Compound; Space group; System; measured; Functional; Electron band mass [m0]
As2 K2 Sn1; Ibam, No. 72; -0.8% strain applied along the [010] axis; -; DFT (PBEsol); 0.16
C₂H₁₈HgN₂O₁₂S₂; P-1, No. 2; under 1 GPa pressure; -; TASK; 2.28
tausonite (SrTiO₃); -; +1.5% shear deformation between [001] and [110]; SrTiO3 (Pm-3m): electron mass 1.5 mₑ (a cyclotron mass, at a low temperature, by quantum oscillations, on electron-doped single crystals); LAK; 0.65
Ag1 C2 N3; Cmcm, No. 63; +2% strain applied along the [001] axis; -; r2SCAN meta-GGA; 0.43